In experiments on LiTaO3 (R3c), a = 5.151, c = 13.775 Å (synchrotron powder X-ray diffraction). According to optB88-vdW, ferroelectric LiTaO3 [R3c] has a unit-cell edge length a of 5.160 angstrom and a lattice parameter c of 13.876 angstrom.
At the HSEsol level, the calcium gallium oxide CaGa2O4 [Pna21] shows a clamped-ion dielectric permittivity ε(∞) of 3.15.
As measured, YAl3B4O12 (R32) has an optical gap of 7.29 eV (vacuum-ultraviolet transmission cutoff). At the r²SCAN+D4 level, YAB (YAl3B4O12) shows a theoretical energy gap of 6.1 eV.
According to GGA-PBE, rock-salt CsH has a polycrystalline shear modulus G of 6.83 GPa, an isotropic Young's modulus of 16.4 GPa, a ν_iso of 0.199, an elastic stiffness coefficient c11 of 20.9 GPa, an elastic stiffness coefficient c12 of 3.2 GPa and an elastic stiffness coefficient c13 of 3.2 GPa.